* beta-K2CrO4: AM05 volume 17.3 Å³/atom; vs observed: volume 16.84 Å³/atom (diffraction)
* Yb2CdS4 in Fd-3m: PBEsol volume 23.9 Å³/atom; vs observed: volume 24.24 Å³/atom (diffraction)
* BeAlSiO4(OH) in P21/c: PBE0 volume 8.7 Å³/atom; vs observed: volume 8.67 Å³/atom (diffraction)
* titanite-type CaSi2O5 in C2/c: PBE volume 10.4 Å³/atom; vs observed: volume 10.00 Å³/atom (diffraction)